formula; symmetry; system; method; remark; result; measured
Pb6SSe3Te2; Pm; -; LAK; doubtful; directional harmonic mean hole mass ⟨1/m_h*⟩⁻¹ 0.134 m0; -
WTi2ReS8; P-6m2; +1.6% biaxial strain in the (0001) plane; PBE+D3(BJ); -; out-of-plane strain ε_⊥ for the (0001) orientation -0.361 %; -
W2MoS4Se2; -; sheet, +3% biaxial strain in its plane; GFN1-xTB (tight binding); -; "strain energy per atom 19.88 meV atom⁻¹; mean in-plane stress (σ_xx + σ_yy)/2 (negative in compression) 3.283 N/m"; -
Al2NCl; -; freestanding sheet; GGA-PBE; -; IP 5.39 eV; -
ordered W0.5Mo0.5SSe; Pm; (001) biaxial strain, ε = +1.5%; r²SCAN; -; theoretical band-gap energy 0.80 eV; W0.5Mo0.5SSe (alloy, P63/mmc): optical gap = 1.74 eV (nanostructure, UV-Vis absorbance)
HfVN2; P-6m2; -; GGA-PBEsol; -; "volumetric mass density 10.83 g/cm3; average nearest-neighbor distance 2.121 Å; a-axis lattice constant 2.933 Å; lattice parameter c 5.295 Å; average of the 6 shortest interatomic distances from the V site 2.092 Å"; -
rock-salt SnS; Fm-3m; -; WC; -; "longitudinal wave speed c_L in a polycrystal 4.563 km s⁻¹; polycrystalline transverse sound velocity 2.547 km s⁻¹; elastic-constant Debye temperature T_D 293.6 K"; "SnS (Pnma): longitudinal speed of sound = 3715 m/s, or 3.715 km/s (ultrasonic pulse echo), transverse speed of sound = 1701 m/s (ultrasonic pulse echo); SnS (orthorhombic layer, Pnma): Debye temperature = 300 K (calorimetric, three-dimensional Debye fit over narrow temperature range)"
LiMn4Ni3O12; R-3; -; PBE+U; -; average volume per atom 9.7 Å3/atom; -